crystal, space group, case, functional, remark, volume per atom [Å³ per atom], measured
Zn-Ta-Ni compound ZnTaNi2, "P4/mmm, no. 123", -, r2SCAN+rVV10, -, 12.7, -
Ca-Co-Pt compound Ca2CoPt3, "C2/m, no. 12", -, DFT-PBEsol, -, 17.4, -
Al2As2In3P3, "Cm, no. 8", -, DFT-r2SCAN, -, 24.4, -
cesium rhenium fluoride Cs2ReF6, "P-3m1, no. 164", -, DFT-PBEsol, -, 18.6, -
C3Pb5Si4, "Pm, no. 6", under 0.5 GPa, DFT-PBEsol, -, 22.4, -
Mo2S3Ta2Te5, "P3m1, no. 156", -, rVV10, -, 24.0, -
potassium titanium nitride K2TiN2, "P-3m1, no. 164", "(0001) biaxial strain, ε = +2.4%", DFT-r2SCAN, -, 19.3, -
AsC2InV4, "P-6m2, no. 187", -, DFT-HSE06, -, 12.2, -
vacancy-ordered double perovskite Cs2PtBr6, Fm-3m, -, PBEsol+U, -, 33.2, -
cesium thallium ruthenium bromide CsTlRuBr6, "F-43m, no. 216", -, SevenNet-l3i5 (machine-learned potential), -, 34.3, -
Y-Pt-Mn compound YPtMn, "Pmma, no. 51", -, DFT-PBEsol, not the ground state, 18.8, -
Ag3FO4S, "P-43m, no. 215", "(001) biaxial strain, ε = -3.6%", DFT (LDA), -, 12.8, -
BIrO3, "R-3c, no. 167", -, DFT-HSE06, -, 9.2, -
Al4SSe4Te, "Pmm2, no. 25", "(100) biaxial strain, ε = -1.5%", DFT-PBEsol, -, 26.7, -
BrPbSbSr, "R3m, no. 160", -, rev-vdW-DF2, -, 35.6, -
lutetium vanadium oxide LuVO3, "Pnma, no. 62", under 5 GPa, PET-OMat-S (machine-learned potential), -, 11.0, -
perfluoronaphthalene (C10F8), -, under 1.5 GPa, rVV10, -, 11.0, "C10F8 (P21/c) at ambient pressure: volume = 11.76 Å³/atom (100 K, diffraction)"
manganese nitride Mn3N, "P6322, no. 182", -, SevenNet-l3i5 (machine-learned potential), -, 10.6, -
AtIn, "Fm-3m, no. 225", -, DFT (LDA), -, 39.6, -
Al2AsBN2, "P3m1, no. 156", -, DFT-r2SCAN, -, 12.3, -
IrSn, P21/c, -, DFT-PBEsol, -, 17.4, IrSn (P63/mmc): volume = 19.05 Å³/atom (diffraction)
titanium tin platinum selenide TiSnPtSe6, "Cm, no. 8", -, r2SCAN+rVV10, -, 23.5, -
SrNiPdSi, P-3m1, -, PET-OMat-S (machine-learned potential), -, 20.0, -
CsKSeTe, "P3m1, no. 156", -, DFT-HSE06, -, 45.2, -
MnCo2Ni4Pt, Fmm2, -, DFT-r2SCAN, -, 11.7, -
nickel indium telluride Ni3In2Te2, "C2/m, no. 12", "(100) biaxial strain, ε = +0.5%", vdW-DF-C09, -, 19.4, -
sodium aluminum silicide NaAlSi, "P4/nmm, no. 129", "(001) biaxial strain, ε = +2%", PET-OMat-S (machine-learned potential), -, 21.6, unstrained NaAlSi (P4/nmm): volume = 21.03 Å³/atom (diffraction)
Rb2Na2Au2SbP, Pm, -, DFT-PBEsol, -, 28.2, -
O6SeSrZr, "P312, no. 149", -, DFT-r2SCAN, -, 14.0, -
N4NbO2Sc2Ta, "Pm, no. 6", -, MACE-MPA-0 (machine-learned potential), -, 12.3, -
Hf2Zr6ON, P4/mmm, P4/mmm order with 67% unlike pairs, DFT-r2SCAN, -, 18.7, -
C3H5N3O8, "Cmc21, no. 36", under 4 GPa, MACE-MPA-0+D3(BJ) (machine-learned potential), -, 9.2, "C3H5N3O8 (Cmc21) at ambient pressure: volume = 10.48 Å³/atom (293 K, diffraction)"